{"compound": "ordered Cd0.5Hg0.5S0.5Se0.5", "space_group": "P3m1", "system": "under biaxial strain of -1% in the (0001) plane", "method": "PET-OMAD-S (machine-learned potential)", "volume per atom [Å3/atom]": 26.4}
{"compound": "rock-salt YS", "space_group": "Fm-3m", "method": "DFT (PBE)", "volume per atom [Å3/atom]": 21.1, "experimental value": "volume 20.65 Å³/atom (diffraction)"}
{"compound": "YInGa2O6", "space_group": "P-3m1", "system": "+3% biaxial strain in the (0001) plane", "method": "DFT (PBEsol)", "lattice strain Δd/d_0 of the (0001) planes [%]": -3.326}
{"compound": "SnGeO4", "space_group": "P21/c", "system": "-1.5% biaxial strain in the (100) plane", "method": "DFT (PBE)", "volume per atom [Å3/atom]": 10.9}
{"compound": "BiNbC2", "space_group": "P63mc", "system": "at 2 GPa", "method": "PBE+D3(BJ)", "remark": "doubtful: the gap is so narrow that the bands may be inverted", "m_e* [m_e]": 0.47}
{"compound": "Pb2SiGe3", "space_group": "Cm", "method": "r2SCAN meta-GGA", "average DOS within approximately ±0.2 eV of the Fermi level [states/eV per atom]": 0.071}
{"compound": "ordered Sn0.0625Ge0.0625Si0.875", "space_group": "P-42m", "method": "DFT (PBEsol)", "lowest zone-center optical phonon frequency (negative if imaginary) [1/cm]": 79.50}
{"compound": "ordered Mg0.375Zn0.625O", "space_group": "P3m1", "system": "P3m1-ordered, unlike-pair fraction 38%", "method": "rSCAN", "remark": "doubtful: it includes the strain energy of another functional's geometry", "formation energy [eV per atom]": -2.15}
{"compound": "tungsten(IV) telluride", "system": "sheet", "method": "DFT (PBE)", "average DOS within approximately ±0.2 eV of the Fermi level [states/eV per atom]": 0.167}
{"compound": "W3VS4Se4", "space_group": "P-6m2", "method": "PBE+D3(BJ)", "magnetic moment [μB per atom]": 0.06}
{"compound": "Ti2CoAl3", "space_group": "P4mm", "system": "at p = 2.5 GPa", "method": "DFT (PBE)", "average DOS within approximately ±0.2 eV of the Fermi level [states/eV per atom]": 0.777}
{"compound": "cubic perovskite barium zirconium oxide", "system": "uniaxial [001] strain of +2.25%, laterally clamped", "method": "DFT (PBE)", "energy relative to the unstrained structure [meV per atom]": 6.170, "uniaxial stress (+ tensile, − compressive) [GPa]": 5.827}